Calculated properties

Calculations on ZnHgSTe [P4̄m2, no. 115] with GGA-PBE yield a single-crystal elastic constant C44 of 12.46 GPa, a Poisson's ratio (Voigt–Reuss–Hill average) of 0.361, a longitudinal wave velocity of the polycrystalline aggregate of 3.219 km/s, a polycrystalline transverse sound velocity of 1.503 km/s and a Debye temperature (elastic) of 166.0 K.

Calculations on Te₂MoO₉ [P4/mmm, no. 123] with PET-OMat-S (machine-learned potential) yield a single-crystal elastic constant C44 of 73.51 GPa, a Poisson's ratio (Voigt–Reuss–Hill average) of 0.184, a longitudinal wave velocity of the polycrystalline aggregate of 8.160 km/s, a polycrystalline transverse sound velocity of 5.077 km/s and a Debye temperature (elastic) of 692.1 K.

As measured, Ir (Fm-3m) has a C44 of 263 GPa (fcc), a Poisson's ratio of 0.26 (fcc, 293 K), a longitudinal speed of sound of 5.38 km/s (298 K), a transverse speed of sound of 3050 m/s, or 3.05 km/s (fcc) and a Debye temperature of 420 K (low-temperature value). Calculations on fcc Ir [Fm3̄m, no. 225] with r2SCAN+rVV10 yield a single-crystal elastic constant C44 of 280.0 GPa, a Poisson's ratio (Voigt–Reuss–Hill average) of 0.243, a longitudinal wave velocity of the polycrystalline aggregate of 5.624 km/s, a polycrystalline transverse sound velocity of 3.279 km/s and a Debye temperature (elastic) of 446.9 K.

With Stillinger-Weber (force field), we obtain for Zn₂Hg₃Se₂Te₃ [R3m, no. 160] a single-crystal elastic constant C44 of 17.83 GPa.

Calculations on Zr4S4SeTe3 [R3m] with PET-MAD-S 1.6 (machine-learned potential) yield a single-crystal elastic constant C44 of 18.93 GPa, a Poisson's ratio (Voigt–Reuss–Hill average) of 0.252, a longitudinal wave velocity of the polycrystalline aggregate of 3.770 km/s, a polycrystalline transverse sound velocity of 2.171 km/s and a Debye temperature (elastic) of 236.7 K.

Calculations on Al₂GaInO₆ [R3, no. 146] with MACE-MPA-0 (machine-learned potential) yield a single-crystal elastic constant C44 of 89.41 GPa, a Poisson's ratio (Voigt–Reuss–Hill average) of 0.281, a longitudinal wave velocity of the polycrystalline aggregate of 7.617 km/s, a polycrystalline transverse sound velocity of 4.203 km/s and a Debye temperature (elastic) of 647.8 K.

With MACE-MPA-0 (machine-learned potential), we obtain for Ni₅CoFe₆ [P4/mmm, no. 123] a single-crystal elastic constant C44 of 110.3 GPa.

With SevenNet-l3i5+D3(BJ) (machine-learned potential), we obtain for ordered In₀.₅Al₁.₅O₃ [R3, no. 146] a single-crystal elastic constant C44 of 101.3 GPa, a Poisson's ratio (Voigt–Reuss–Hill average) of 0.275, a longitudinal wave velocity of the polycrystalline aggregate of 8.388 km/s, a polycrystalline transverse sound velocity of 4.676 km/s and a Debye temperature (elastic) of 730.6 K.

Calculations on TiMoC2 [P4/mmm] with PET-OMAD-S (machine-learned potential) yield a single-crystal elastic constant C44 of 118.7 GPa, a Poisson's ratio (Voigt–Reuss–Hill average) of 0.269, a longitudinal wave velocity of the polycrystalline aggregate of 8.308 km/s, a polycrystalline transverse sound velocity of 4.673 km/s and a Debye temperature (elastic) of 718.6 K.

Calculations on Cs2Ni3ZrF12 [R-3m] with PET-OMat-S (machine-learned potential) yield a single-crystal elastic constant C44 of 23.32 GPa, a Poisson's ratio (Voigt–Reuss–Hill average) of 0.258, a longitudinal wave velocity of the polycrystalline aggregate of 4.333 km/s, a polycrystalline transverse sound velocity of 2.476 km/s and a Debye temperature (elastic) of 318.0 K.

Calculations on Sr2HfMnO6 [P4/mmm] with CHGNet 0.3.0 (machine-learned potential) (remark: not the ground state) yield a single-crystal elastic constant C44 of 59.32 GPa, a Poisson's ratio (Voigt–Reuss–Hill average) of 0.277, a longitudinal wave velocity of the polycrystalline aggregate of 5.928 km/s, a polycrystalline transverse sound velocity of 3.290 km/s and a Debye temperature (elastic) of 463.5 K.

Calculations on CaH₂ [P4₂/mnm, no. 136] with PET-MAD-S 1.6 (machine-learned potential) yield a single-crystal elastic constant C44 of 27.36 GPa and a Poisson's ratio (Voigt–Reuss–Hill average) of 0.245.

Calculations on Al5NP4 [R3m] with GFN1-xTB (tight binding) yield a single-crystal elastic constant C44 of 30.75 GPa, a Poisson's ratio (Voigt–Reuss–Hill average) of 0.291, an empirical-model Hv of 5.286 GPa, a longitudinal wave velocity of the polycrystalline aggregate of 7.204 km/s, a polycrystalline transverse sound velocity of 3.913 km/s and a Debye temperature (elastic) of 480.3 K.

Calculations on Co₈Ta₃Mo [P3m1, no. 156] with MACE-MPA-0 (machine-learned potential) yield a single-crystal elastic constant C44 of 67.12 GPa.

Experimentally, Co (Fm-3m) has a C44 of 92 GPa (298 K). Experimentally, Co (cubic close-packed (fcc), nanocrystalline, Fm-3m) has an ordered moment of 1.8 μB (film, 21.6 nm, for Co, 300 K, SQUID magnetometry). With LDA, we obtain for fcc Co a single-crystal elastic constant C44 of 180.2 GPa and a largest single-site spin moment (m_max) of 1.544 μ_B.

Calculations on SnCr₂BaO₆ [P4/mmm, no. 123] with PET-OMat-S (machine-learned potential) yield a single-crystal elastic constant C44 of 69.40 GPa, a Poisson's ratio (Voigt–Reuss–Hill average) of 0.291, a longitudinal wave velocity of the polycrystalline aggregate of 6.281 km/s, a polycrystalline transverse sound velocity of 3.408 km/s and a Debye temperature (elastic) of 492.8 K.

In experiments on BiMgK (P4/nmm), the Debye temperature is 212 K (single crystal, calorimetric, T^3 term of heat capacity). With PET-OMat-S (machine-learned potential), we obtain for BiMgK [P4/nmm, no. 129] a single-crystal elastic constant C44 of 9.85 GPa, a Poisson's ratio (Voigt–Reuss–Hill average) of 0.241, a longitudinal wave velocity of the polycrystalline aggregate of 2.836 km/s, a polycrystalline transverse sound velocity of 1.655 km/s and a Debye temperature (elastic) of 167.5 K.

Calculations on ordered SnSe₀.₂₅Te₀.₇₅ [P4/mmm, no. 123] with GGA-PBEsol yield a single-crystal elastic constant C44 of 16.33 GPa, a Poisson's ratio (Voigt–Reuss–Hill average) of 0.245, a longitudinal wave velocity of the polycrystalline aggregate of 3.693 km/s, a polycrystalline transverse sound velocity of 2.145 km/s and a Debye temperature (elastic) of 228.1 K.

Calculations on Sn₄NbSc [I422, no. 97] with MACE-MPA-0 (machine-learned potential) yield a single-crystal elastic constant C44 of 25.87 GPa.

Calculations on Sn₂AgNi₂ [P3m1, no. 156] with SevenNet-l3i5 (machine-learned potential) yield a single-crystal elastic constant C44 of 27.01 GPa, a Poisson's ratio (Voigt–Reuss–Hill average) of 0.371, a longitudinal wave velocity of the polycrystalline aggregate of 3.927 km/s, a polycrystalline transverse sound velocity of 1.776 km/s and a Debye temperature (elastic) of 230.1 K.

With MACE-MPA-0 (machine-learned potential), we obtain for FeMoPBi [P3m1] a single-crystal elastic constant C44 of 32.87 GPa, a Poisson's ratio (Voigt–Reuss–Hill average) of 0.320, a longitudinal wave velocity of the polycrystalline aggregate of 4.135 km/s, a polycrystalline transverse sound velocity of 2.127 km/s and a Debye temperature (elastic) of 277.3 K.

Calculations on Ba₂CsPI₂ [P6̄m2, no. 187] with SevenNet-l3i5 (machine-learned potential) yield a single-crystal elastic constant C44 of 8.15 GPa, a Poisson's ratio (Voigt–Reuss–Hill average) of 0.261, a longitudinal wave velocity of the polycrystalline aggregate of 2.772 km/s, a polycrystalline transverse sound velocity of 1.576 km/s and a Debye temperature (elastic) of 145.5 K.

With GFN1-xTB (tight binding), we obtain for In₃PAs₂ [I4̄m2, no. 119] a single-crystal elastic constant C44 of 21.45 GPa, a Poisson's ratio (Voigt–Reuss–Hill average) of 0.366, an empirical-model Hv of 2.548 GPa, a longitudinal wave velocity of the polycrystalline aggregate of 3.887 km/s, a polycrystalline transverse sound velocity of 1.788 km/s and a Debye temperature (elastic) of 198.6 K.

With PET-OMat-S (machine-learned potential), we obtain for CSi₉ [R3m, no. 160] a single-crystal elastic constant C44 of 57.95 GPa, a Poisson's ratio (Voigt–Reuss–Hill average) of 0.238, an empirical-model Hv of 8.919 GPa, a longitudinal wave velocity of the polycrystalline aggregate of 8.473 km/s, a polycrystalline transverse sound velocity of 4.967 km/s and a Debye temperature (elastic) of 621.4 K.